Computed values

| Formula | Symmetry | System | Method | Remark | Result | experiment |
|---|---|---|---|---|---|---|
| Li4BiInO6 | No. 5 | - | a fit to the RPA's screening (on r2SCAN's bands) | - | inverse screening length 1.38 Å⁻¹ | - |
| Ti3B4 | Immm | - | r2SCAN, from the Fermi surface | - | mean free-carrier plasma frequency ω_pl 4.04 eV | - |
| Ga4SnSb2Te | I-42m | - | r2SCAN's bands fitted to HSE06's (with spin-orbit coupling) | - | HSE06 band gap of the underlying bands, including spin–orbit coupling 0.61 eV | - |
| beta-TeO3 | - | - | an optimally tuned hybrid with spin-orbit coupling | - | calculated band gap E_g 3.51 eV | band gap = 3.25 eV (VF3-type rhombohedral (phase I, beta-TeO3), powder) |
| ZrTe4 | P4/mcc | - | HSE06 | - | mean free path above which phonons carry half of the heat at 300 K (Boltzmann transport, HSE06) 58.0 nm; four-phonon scattering rate normalized to the total rate for heat-carrying phonons at 300 K (BTE at the HSE06 level) 3.3 % | - |
| MgV4O10 | P-1 | - | r2SCAN+U | - | shear modulus of elasticity 27 GPa; Young's modulus 72 GPa | - |
| Cs2ZrO3 | Cmcm | - | r2SCAN | - | B_0 47 GPa | - |
| Ag4SbSe5 | No. 87 | (101) facet | r2SCAN | - | γ_surf 0.39 J/m2 | - |
| AgGaSiO4 | No. 161 | - | r2SCAN | without LO-TO splitting | highest phonon wavenumber at q = 0 (without LO–TO splitting) 1085 1/cm | - |
| MoO(PO4) | Cc | - | r2SCAN+U | - | net magnetic moment μ 0.00 μ_B/atom | - |
| BaH(OH) | No. 129 | - | HISS | - | band gap calculated with HISS 4.35 eV; calculated HISS minimum direct gap minus fundamental gap 0.00 eV | - |
| LiV4O5F7 | P1 | - | r2SCAN+U | - | heat of formation -2.81 eV/atom | - |
| LaGaSe2 | No. 166 | temperature: 600, bands: hse06, carriers: holes, doping: 19 | phonons at Γ and the response to a field (r2SCAN) | - | AMSET input static dielectric constant ε_0 34.7; effective polar optical phonon energy ħω_po 18 meV | - |
| Li4Ta3TeO12 | No. 1 | - | r2SCAN | - | net magnetic moment μ 0.00 μ_B/atom | - |
| Cs2PtC2 | P-3m1 | - | HSE06 | - | heat of formation -0.11 eV/atom | - |
| BaPbAl4O8 | No. 44 | - | HSE06 | - | calculated minimum direct band gap 5.72 eV; calculated E_g (with SOC) 5.15 eV; crystal density 4.89 g cm⁻³; ΔE vs. competing phases 13 meV/atom | - |
| V5GeSi2 | I4/mcm | - | r2SCAN | - | B_0 197 GPa | - |
| Ba4P2O | No. 64 | - | r2SCAN | - | heat of formation -1.69 eV/atom | - |
| YMn2Si2 | No. 139 | - | Meep, on r2SCAN | - | image contrast of the mask's dense lines 97.1 %; mask-induced best-focus difference between two pitches 5.7 nm | - |
| HfZrN2 | No. 166 | - | Eliashberg theory (on r2SCAN's linear response, with PBEsol's spin-orbit correction) | - | ξ_0 (clean limit, r2SCAN + any SOC correction) 52 nm; λ × mean-squared phonon energy from r2SCAN (SOC correction included, if any) 1164 meV²; ω_log 25.8 meV | - |
| Mg2Cu3Si | No. 194 | - | r2SCAN | - | B_0 110 GPa | - |
| A15 V3Ge | No. 223 | - | r2SCAN | the magnetic order is undecided | largest local moment 0.12 μB; μ_0M_s 0.11 T; magnitude of the spin polarisation of the Fermi-level density of states 33 %; energy gain of the FM state over the most stable alternative spin configuration 1 meV per magnetic atom | - |
| HgBeSe2 | No. 122 | - | r2SCAN | - | κ_L along a at 300 K (BTE, r2SCAN) 1.60 W/m-K; b-axis κ_l at T = 300 K obtained by solving the BTE with the r²SCAN functional 1.60 W/m-K; phonon thermal conductivity along the c axis at 300 K from r2SCAN Boltzmann transport calculations 1.42 W/m-K; thermal-conductivity-weighted median phonon mean free path at 300 K from r2SCAN BTE calculations 71.1 nm; isotopically pure average lattice thermal conductivity at 300 K (r2SCAN, BTE) 1.55 W/m-K; four-phonon scattering rate of heat-carrying phonons normalized to their total rate at 300 K (Boltzmann equation, r2SCAN functional) 25.0 % | - |
| La2ZnMnO6 | No. 148 | - | HSE06 | - | calculated minimum direct band gap 3.63 eV | - |
| MgZn4Te5 | No. 82 | temperature: 900, bands: hse06, carriers: electrons, doping: 19 | AMSET without the carriers' screening of phonons (r2SCAN's bands fitted to HSE06's, with spin-orbit coupling) | - | relative contribution of polar optical phonons to electron scattering in the pure crystal at 900 K 91 %; Fröhlich scattering rate for electrons in the pristine material at 900 K 82.3 per ps; n-type Seebeck coefficient S (10¹⁹ cm⁻³, 900 K, AMSET) -210 uV/K | - |
| Pr2MgFeO6 | No. 12 | - | r2SCAN | - | volume per atom 11.8 Å³ per atom | - |
| NdAgAs2 | No. 129 | - | r2SCAN | - | crystal density 7.69 g cm⁻³; ΔE vs. competing phases 12 meV/atom; D(E_F) 0.21 per eV per atom | - |
| Pb15TiO17 | I4mm | - | r2SCAN | - | pressure coefficient of the highest zone-center phonon frequency -15.23 cm⁻¹ per GPa; Grüneisen constant of the highest-wavenumber vibration at the Brillouin zone centre -0.33; ∂ω/∂P (highest-energy Raman-active phonon) -15.23 cm⁻¹ per GPa; lowest Grüneisen coefficient of Brillouin-zone-centre vibrations with frequencies exceeding 50 cm⁻¹ -0.33; hydrostatic bulk modulus 18 GPa; maximum zone-center phonon frequency without the nonanalytic correction 835 1/cm | - |
| Sr5As2P6 | C2/m | - | r2SCAN+rVV10 | - | heat of formation -1.00 eV/atom | - |
| Y2ScS3 | No. 164 | - | r2SCAN | - | optical transmission window width above the lowest-energy plasmon 0.00 eV; photon-energy span of the hyperbolic band 0.00 eV; metric chroma (C*) 36; L* 89; CIELAB red–green component -5; b* 36 | - |
| Rb2Cd(CO3)2 | No. 166 | - | r2SCAN | - | heat of formation -1.70 eV/atom | - |
| Pd13Zn3 | Amm2 | - | r2SCAN | - | shear modulus of elasticity 46 GPa; Young's modulus 126 GPa | - |